DFT results

compound & symmetry & case & functional & remark & result & experiment \\
\hline
monoclinic GaAlSSe$_{2}$ & Cc, #9 & biaxial ε$_{∥}$ = -4.5%, (001) plane & DFT (LDA) & - & strain energy 34.00 meV atom⁻¹; average in-plane stress (σ$_{xx}$ + σ$_{yy}$)/2 (tensile > 0) -5.953 GPa & - \\
tetragonal CoMn$_{2}$Ni & P4/mmm, #123 & constrained to the CoPt$_{2}$Ni lattice & HISS & - & average DOS within approximately ±0.2 eV of the Fermi level 0.282 states/eV per atom; spin polarisation of the electronic states near the Fermi level -26.14 %; largest local magnetic moment (spin contribution) 4.202 μ_B & - \\
BAl2P3 & Immm & - & DFT-PBEsol & doubtful: it relaxed to a cell whose proportions differ from the given one's by over 8% & lowest ω$_{opt}$(Γ) (< 0 if imaginary) -458.2 1/cm & - \\
CaH2CdO2Cl2 & P3m1 & - & DFT-PBEsol & - & incompressibility 44 GPa & - \\
MgRh2Ga & Fm-3m & - & N12 & - & average DOS within approximately ±0.2 eV of the Fermi level 0.299 states/eV per atom; average Fermi velocity 7.508 10⁵ m/s & - \\
orthorhombic Zr$_{2}$TiPt$_{3}$GeSi$_{2}$ & Imm2, #44 & - & DFT-r2SCAN & - & lowest ω$_{opt}$(Γ) (< 0 if imaginary) 95.47 1/cm; average electronic part of the relative permittivity 15.80; directionally averaged long-wavelength refractive index 3.975 & - \\
InGaS2 & Pmn21 & - & r2SCAN+D4 & - & calculated direct band gap 2.322 eV & - \\
monoclinic MgGa$_{2}$ & C2/c, #15 & - & DFT-PBEsol & - & average DOS within approximately ±0.2 eV of the Fermi level 0.391 states/eV per atom; intraband plasma frequency ω$_{p}$ (isotropic average) 8.176 eV; bulk resistivity × MFP, directional mean 8.495 10⁻¹⁶ Ω m² & - \\
tetragonal Mg2RuPtCu4 & I4/mmm & - & PBEsol+SOC & - & net magnetization 0.04 μB per atom & - \\
monoclinic K$_{2}$SnZn$_{2}$Te$_{4}$ & C2/m, #12 & - & DFT-HSE06 & - & crystal density 4.637 g cm⁻³; average distance from each atom to its closest neighbor 2.924 Å; lattice parameter along the a axis 16.80 Å; lattice parameter b 4.458 Å; lattice constant c 8.534 Å; conventional unit cell angle β 110.1 degrees & - \\
hexagonal PtIn & P6$_{3}$/mmc, #194 & - & DFT (LDA) & - & average DOS within approximately ±0.2 eV of the Fermi level 0.319 states/eV per atom; average Fermi velocity 8.978 10⁵ m/s & - \\
monoclinic Lu$_{3}$BiO$_{3}$ & C2/m, #12 & - & DFT-HSE06 & - & volume 17.8 Å3/atom & - \\
orthorhombic HfCu & Pmma, #51 & constrained to the HfPd lattice & DFT-HSE06 & - & average DOS within approximately ±0.2 eV of the Fermi level 0.924 states/eV per atom; average Fermi velocity 2.797 10⁵ m/s & - \\
BaScCuSe3 & Cmcm & - & DFT-PBEsol & - & S-wave velocity of the polycrystalline material 2.372 km s⁻¹; elastic Debye temperature θ$_{D}$ 275.6 K & - \\
rocksaline MgMoN$_{2}$ & - & at 3 GPa & AM05 & - & volume 9.6 Å3/atom & MgMoN2 (P63/mmc) at ambient pressure: volume 9.68 Å³/atom (298 K, diffraction) \\
tetragonal Cs$_{2}$ZnF$_{4}$ & I4/mmm, #139 & constrained to the Fr$_{2}$ZnF$_{4}$ lattice & HSEsol+SOC & - & calculated E$_{g}$ 6.68 eV & - \\
trigonal LuInAl$_{2}$O$_{6}$ & P$\bar{3}$m1, #164 & - & r2SCAN+rVV10 & - & volume 11.0 Å3/atom & - \\
monoclinic HfSn$_{4}$S$_{10}$ & C2/m, #12 & - & rVV10 & - & direction-averaged hole mass m$_{h}$ (harmonic mean) 0.412 m₀; VRH shear modulus G 20.52 GPa; VRH-averaged elastic modulus E 51.83 GPa; Poisson's ratio (Voigt–Reuss–Hill average) 0.263 & - \\
cubic MgTiCu$_{4}$ & F$\bar{4}$3m, #216 & - & DFT-PBEsol & - & room-temperature resistivity 35.2 uOhm cm & - \\
Hg2Zn2Se3S & C2 & - & MS-B86bl & - & calculated E$_{g}$ 0.35 eV & - \\
orthorhombic K$_{2}$Li$_{2}$TiS$_{4}$ & C222, #21 & - & DFT-PBEsol & - & lowest ω$_{opt}$(Γ) (< 0 if imaginary) 28.39 1/cm; average electronic part of the relative permittivity 3.942; directionally averaged long-wavelength refractive index 1.985 & - \\
rhombohedral CsO$_{3}$Br & R3m, #160 & - & DFT-HSE06 & - & calculated E$_{g}$ 5.88 eV & - \\
triclinic Hg$_{2}$MnZnS$_{2}$Se$_{2}$ & P1, #1 & biaxial ε$_{∥}$ = +3%, (001) plane & M06-SX & - & largest local magnetic moment (spin contribution) 4.538 μ_B & - \\
tetragonal SnGeP$_{2}$ & I$\bar{4}$2d, #122 & - & PET-OMAD-S (machine-learned potential) & doubtful: the cell is unstable against strain in DFT & elastic stiffness constant C$_{11}$ 109.7 GPa; elastic stiffness constant C$_{12}$ 67.04 GPa; elastic stiffness constant C$_{13}$ 30.10 GPa; elastic stiffness constant C$_{33}$ 35.86 GPa; elastic stiffness constant C$_{44}$ 9.77 GPa & - \\